[optB88-vdW] La2PtAuZn4 (space group Amm2): mean atomic volume = 20.1 Å³ per atom
[r²SCAN+SOC] LaScIn intermetallic (space group P4/nmm): mean atomic volume = 30.1 Å³ per atom
[HSE06] TaCu2 intermetallic (space group I4/mmm): mean atomic volume = 14.0 Å³ per atom
[PBEsol] CaInN (calcium indium nitride) (space group P4/nmm): mean atomic volume = 17.8 Å³ per atom
[SevenNet-l3i5+D3(BJ) (machine-learned potential)] 3R-Lu2CCl2: mean atomic volume = 20.3 Å³ per atom
[r²SCAN+D3(BJ)] Ta2AgCl12 (tantalum silver chloride) (space group P-1): mean atomic volume = 25.3 Å³ per atom
[MACE-MPA-0 (machine-learned potential)] Al3InS6 (aluminum indium sulfide) (space group Cm), +2% biaxial strain in the (001) plane: mean atomic volume = 27.0 Å³ per atom
[HSE06+D3(BJ)] In3Ga5Se5S3 (space group P3m1): mean atomic volume = 24.2 Å³ per atom
[r²SCAN+SOC] Y4HfZrN6 (yttrium hafnium zirconium nitride) (space group C2/m), -1.2% biaxial strain in the (001) plane: mean atomic volume = 13.3 Å³ per atom
[r²SCAN] V2WMo intermetallic (space group Fm-3m), at 1.5 GPa: mean atomic volume = 14.3 Å³ per atom
[BEEF-vdW] titanium monoselenide (space group Pnma): mean atomic volume = 17.8 Å³ per atom [lab value: volume 17.56 Å³/atom (diffraction)]
[r²SCAN] cubic antiperovskite Sr3GeO (space group Pm-3m): mean atomic volume = 25.7 Å³ per atom [lab value: Sr3GeO (Pnma): volume 25.73 Å³/atom (diffraction)]
[r²SCAN] LiTaO3 (space group C2/m): mean atomic volume = 12.0 Å³ per atom [lab value: LiTaO3 (R3c): volume 10.57 Å³/atom (293 K, diffraction)]
[r²SCAN] SrNiTeO6 (space group P312), +3.6% biaxial strain in the (0001) plane: mean atomic volume = 13.7 Å³ per atom
[r²SCAN] Hf2TaNbSiGe (space group C2/c): mean atomic volume = 18.0 Å³ per atom
[r²SCAN] CdHg2Zn2O5 (space group R3m): mean atomic volume = 14.7 Å³ per atom
[PET-OMat-S (machine-learned potential)] monoclinic gadolinia: mean atomic volume = 14.7 Å³ per atom [lab value: Gd2O3 (Ia-3): volume 15.70 Å³/atom (diffraction)]
[PET-OMat-S (machine-learned potential)] CaYAg2Ge2 (calcium yttrium silver germanide) (space group P-3m1): mean atomic volume = 22.2 Å³ per atom
[HSE06] Hf3TaO (hafnium tantalum oxide) (space group Pm-3m), +1.5% uniaxial strain along [110]: mean atomic volume = 17.7 Å³ per atom
[TM] Hf3SiO8 (space group Immm): mean atomic volume = 11.3 Å³ per atom
[r²SCAN] Mg2ZnO3 (space group C2/m): mean atomic volume = 9.4 Å³ per atom
[HSEsol] ZrRu4Zn2Ge (zirconium ruthenium zinc germanide) (space group P4/mmm): mean atomic volume = 13.9 Å³ per atom
[SCAN0] potassium hydrogen sulfide (space group I4/m): mean atomic volume = 20.2 Å³ per atom
[MACE-MPA-0 (machine-learned potential)] Ta3Ga intermetallic (space group Pm-3n): mean atomic volume = 16.7 Å³ per atom
[r²SCAN] MoPt4 intermetallic (space group I4/m): mean atomic volume = 15.2 Å³ per atom
[PET-MAD-S 1.6 (machine-learned potential)] ZrAgAl2 intermetallic (space group P4/mmm): mean atomic volume = 17.6 Å³ per atom
[MACE-MPA-0 (machine-learned potential)] KNa2POS3 (space group Cm), +3% biaxial strain in the (001) plane: mean atomic volume = 22.6 Å³ per atom
[PET-OMat-S (machine-learned potential)] ZnZrO3 (space group R-3): mean atomic volume = 12.0 Å³ per atom
[SevenNet-0 (machine-learned potential)] potassium metagallate (space group I-42d): mean atomic volume = 15.8 Å³ per atom [lab value: KGaO2 (Pbca): volume 15.07 Å³/atom (diffraction)]
[CHGNet 0.3.0 (machine-learned potential)] BN (space group Fm-3m): mean atomic volume = 5.6 Å³ per atom [lab value: BN (F-43m): volume 5.91 Å³/atom (diffraction)]
[PET-OMat-S (machine-learned potential)] MgCa2F6 (magnesium calcium fluoride) (space group P-31m), -1.5% uniaxial strain along [0001]: mean atomic volume = 13.9 Å³ per atom
[PBEsol] Ta2CuAl intermetallic (space group I4/mmm): mean atomic volume = 15.4 Å³ per atom